Simulation summary

DFT (LDA) predicts that WMoCu3Al3 [Pmm2, #25] (+1.6% strain applied along the [100] axis) has an electronic DOS in a window of about ±0.2 eV centered on the Fermi energy of 0.516 states/eV per atom.
vdW-DF-cx predicts that Sn3ZnO4 [P4mm] has an atomic volume of 17 Å³/atom.
MACE-MPA-0 (machine-learned potential) gives δ′-NbN [P63/mmc] an atomic volume of 11 Å³/atom. When it is measured, the volume is 10.55 Å³/atom (diffraction).
DFT (PBE) predicts that SnGeSi4 [P3m1, #156] (+1.5% strain applied along the [1-100] axis) has a lattice constant a of 4.079 Å, a length of lattice vector c of 9.894 Å, a calculated density of 3.570 g/cm³, a mean NN distance of 2.427 Å, a minimum distance from Sn to its nearest neighbors of 2.540 Å and a longest Sn–X distance (X = first-shell neighbor) of 2.625 Å.
GFN1-xTB (tight binding) gives Bi5SbSe4Te5 [Cm, #8] ((001) in-plane biaxial strain of -2.4%) an atomic volume of 28 Å³/atom.
DFT (PBE) gives Li4NbO4 [I4/m, #87] an atomic volume of 11 Å³/atom.
vdW-DF-C09 gives Rb2RuF6 [P-3m1, #164] (remark: doubtful: it includes the strain energy of another functional's geometry) an E_f of -2.6 eV atom⁻¹.
DFT (PBE) gives a 2D form of W4STe7 a calculated bandgap of 0.0 eV.
GW (G₀W₀@PBE) gives ScGaAl2O6 [R3, #146] a calculated bandgap of 6.5 eV.
DFT (PBEsol) predicts that SnSe2 [I-42d] has an E_f of -0.3 eV atom⁻¹. When SnSe2 (P-3m1) is measured, the formation enthalpy is -121.34 kJ/mol.
DFT (PBEsol) predicts that Zn2As2O7 [C2/m, #12] has an effective mass of electrons of 0.28 m0.
DFT (PBE) gives Cs2PbSnCl6 [P4/mmm] an E_f of -1.5 eV atom⁻¹.